Calculated properties

CsCuAs [C2/m], -0.5% biaxial strain in the (100) plane by hybrid DFT (HSE06) → computed band gap 0.00 eV
Ti3Mo5 intermetallic [P4/mmm, #123], +2.4% (110) biaxial strain, out-of-plane dimension fixed by HSE03 → computed band gap 0.00 eV
CBr3F3Ge [C2/m, #12], at 1 GPa by optB88-vdW → computed band gap 3.24 eV
CaYCo2Ga intermetallic [Imm2, #44] by TM → computed band gap 0.00 eV
scandium indium nitride (Sc2InN) [R-3m, #166], uniaxial strain ε = +2% along [0001] by DFT (LDA) → computed band gap 0.00 eV
vanadium niobium oxide (VNbO5) [P4/nmm, #129], +1.5% [100] uniaxial strain, lateral dimensions fixed by MN12-SX → computed band gap 3.05 eV
Cd3Hg5S7Se [P3m1, #156] by hybrid DFT (HSE06) → computed band gap 0.36 eV
HfNi4S4 [I-42m] by DFT (PBEsol) → computed band gap 0.00 eV
chromium cobalt antimonide (CrCo3Sb4) [P-3m1, #164], up-up-down magnetic order by WC → computed band gap 0.00 eV
YTaN2O [Fmmm, #69] by SCAN → computed band gap 1.24 eV; vs experiment: YTaN2O (alloy, Pnma): band gap 2.1 eV (diffuse reflectance)
TlCrIO6 [C2, #5], up-up-down magnetic order by hybrid DFT (HSE06) (remark: doubtful) → computed band gap 1.48 eV
ruthenium iridium oxide (Ru2IrO6) [P-3m1, #164], biaxially strained by -1.6% in the (0001) plane by hybrid DFT (HSE06) → computed band gap 0.00 eV
Zn7S5SeTe [R3m, #160] by AM05 → computed band gap 0.39 eV
NbHf2Te3SSe2 [Cm, #8] by optB88-vdW → computed band gap 0.00 eV
Rb2Na3Br5 [C2/m], -1% uniaxial strain along [001] by EV93 → computed band gap 4.77 eV
BaSbAs2 [C2/m, #12], at 4 GPa by DFT (PBEsol) → computed band gap 0.00 eV
lithium hafnium fluoride (Li2HfF6) [P-31m, #162], at 3 GPa by rev-vdW-DF2 → computed band gap 7.81 eV
cadmium selenide (CdSe) [P63/mmc, #194] by DFT (r2SCAN) → computed band gap 0.54 eV; vs experiment: CdSe (hexagonal, P63mc): band gap 1.74 eV
hafnium zirconium titanium silicide (HfZrTi2Si8) [Pm, #6] by LAK → computed band gap 0.00 eV
semseyite (Pb9Sb8S21), shear strain of +3.38% between the [100] and [010] directions by DFT (PBEsol) → computed band gap 1.15 eV; vs experiment: unstrained Pb9Sb8S21 (C2/c): band gap 1.5 eV (powder, diffuse reflectance absorption edge)
WCu3Al2 intermetallic [P63/mmc, #194] by AM05 → computed band gap 0.00 eV
ScNbF8 [Amm2] by QSGW → computed band gap 9.72 eV
InSnPS6 [R3], on the lattice of BiSnPS6 by LAK → computed band gap 0.96 eV
CTe14 [R-3m, #166] by HSE06+D3 → computed band gap 1.40 eV
ScSnIO6 [P312, #149] by DFT (LDA) → computed band gap 1.32 eV
Pd6FeAl2 intermetallic [Fmmm, #69] by PBEsol+DMFT → computed band gap 0.00 eV
Cs2InH5 [P4/mmm], +2% uniaxial strain along [110] by hybrid DFT (HSE06) → computed band gap 2.51 eV
zirconium molybdenum antimonide (Zr2MoSb) [P4/mmm, #123] by DFT (PBEsol) → computed band gap 0.00 eV
RbNiO6I [P312, #149] by PBEsol+DMFT → computed band gap 1.72 eV
strontium magnesium phosphide (SrMg5P4) [P-3m1, #164], shear strain of +1.5% between the [11-20] and [0001] directions by hybrid DFT (HSE06) → computed band gap 1.88 eV
sodium lanthanum zirconium oxide (NaLaZr2O6) [R3, #146], with the lattice vectors of NaLaTi2O6 by DD-r²SCANH → computed band gap 6.53 eV
CdHfO3 [R3c], R3 order with 100% unlike pairs by hybrid DFT (HSE06) → computed band gap 4.05 eV